At the PBEsol level, perovskite GdVO3 (remark: not the ground state) shows a magnetic moment of 1.78 μB/atom.
At the TASK level, MnAg3S4 (#121) shows a magnetic moment of 0.25 μB/atom.
According to N12, La3IrO7 (#63) has a magnetic moment of 0.18 μB/atom.
At the PBEsol level, Y2FeGa6 (Fm-3m) shows a magnetic moment of 0.18 μB/atom.
At the rVV10 level, a free-standing 2D crystal of HfTiV2Se8 (#12) (layer count 1) shows a magnetic moment of 0.19 μB/atom.
According to BEEF-vdW, TaNb3Co8Ga4 (#221) has a magnetic moment of 0.50 μB/atom.
According to PBEsol, the Rb2RuCl4Br2(100) surface (#139) (10.7 Å thick layer) has a magnetic moment of 0.22 μB/atom.
At the PBEsol level, CuFeSb (#160) shows a magnetic moment of 0.70 μB/atom. Experiment gives CuFeSb (P4/nmm) a saturation moment per atom of 0.5667 μB (polycrystal, 2 K, SQUID magnetometry).
According to r²SCAN, Co3Al (I4/mmm) has a magnetic moment of 1.23 μB/atom.
According to HSE06, a (10-10)-cut slab of Sc2Co3Al (~9 Å thick, indexed on the ordered crystal's axes) has a magnetic moment of 0.65 μB/atom.
At the GAM level, VFe2SnPb2 (#38) shows a magnetic moment of 1.00 μB/atom.
At the r2SCAN+rVV10 level, the (010) surface of MnSbS2Cl (Pnma) (5.7 Å film) (remark: not the ground state) shows a magnetic moment of 1.00 μB/atom.
According to r²SCAN, RbCrI3 (#12) has a magnetic moment of 0.80 μB/atom.
At the PBEsol level, the MoRhCo2(11-20) surface (#156) (5.3 Å thick layer) shows a magnetic moment of 0.82 μB/atom.
According to HSE06, Co11Pb3Si2 (#123) has a magnetic moment of 0.97 μB/atom.
According to SOGGA, the (101) surface of Fe2PtAl3 (P4/mmm) (11.0 Å film) has a magnetic moment of 0.25 μB/atom.
At the r²SCAN level, the (11-20) surface of MgY2CoO6 (R-3) (8.1 Å film) shows a magnetic moment of 0.23 μB/atom.
At the HSE06 level, Co2AuCuN (#123) shows a magnetic moment of 0.68 μB/atom.
At the LDA level, a (11-20)-cut slab of Pt7Ni2 (parent-cubic {211} orientation, thickness of about 7 Å, with replacement of the outermost platinum by palladium) shows a magnetic moment of 0.34 μB/atom.
At the HSE06 level, the (100) surface of KNaGdTaO5 (P4/nmm) (8.5 Å film) shows a magnetic moment of 0.78 μB/atom.
At the PBEsol level, the BaCrS3(10-10) surface (#194) (22.8 Å thick layer) shows a magnetic moment of 0.36 μB/atom.
At the PBEsol level, the (101) surface of TiFe3Al2 (P4/mmm) (10.9 Å film) (remark: doubtful) shows a magnetic moment of 0.30 μB/atom.
At the r²SCAN level, the (11-20) surface of Co3Ag (P-6m2) (7.7 Å film) shows a magnetic moment of 1.42 μB/atom.
At the OFR2 level, MoFe2Pt3 (#123) shows a magnetic moment of 1.13 μB/atom.